Simulation summary

Within DFT-LDA, GaAlTeSSe in P1 is found to have a volume of 25 Å³ per atom.
In2Ga3NAs4 in R3m (+1% (0001) biaxial strain) was studied in PET-OMat-S (machine-learned potential) (remark: without LO-TO splitting), where its maximum zone-center phonon frequency (no LO-TO splitting) equals 541 cm⁻¹.
Mo2PtNi in Cmmm was studied in MACE-MPA-0 (machine-learned potential), where its min. optical phonon freq. at Γ (imag. as negative) equals 65.59 cm⁻¹.
Pb3P4 in P-43m was studied in DFT (PBEsol), where its volume equals 26 Å³ per atom.
Pb2HgSnSe4 in P2/m was studied in DFT (r2SCAN), where its ΔHf equals -0.5 eV/atom.
Pt3Cd in P-6m2 was studied in DFT (PBEsol), where its electrical resistivity at 300 K equals 15 micro-ohm cm.
CaScTeSe in R3m (constrained to the CaYTeSe lattice) was studied in DFT (PBEsol), where its electrical resistivity at 300 K equals 53 micro-ohm cm.
SiGeO4 in Pnc2 was studied in rMS-RPBEl, where its volume equals 9 Å³ per atom.
Within DFT (PBEsol), Y4In3GaSe2 in Pm (+0.8% uniaxial strain along [010]) is found to have a min. optical phonon freq. at Γ (imag. as negative) of 50.76 cm⁻¹.
rhombohedral aluminum carbide (+5.4% [0001]/[11-20] shear strain) was studied in DFT (r2SCAN), where its E_strained − E_unstrained equals 12.09 meV per atom and its shear stress equals 6.245 GPa.
Within mBEEF, wurtzite magnesium telluride in P63mc (under 2 GPa pressure) is found to have a volume of 32 Å³ per atom. In experiments on MgTe (P63mc) at ambient pressure, the volume is 32.42 Å³/atom (diffraction).
RuPd5GeSi2 in Amm2 was studied in MACE-MPA-0 (machine-learned potential), where its bulk modulus equals 170 GPa.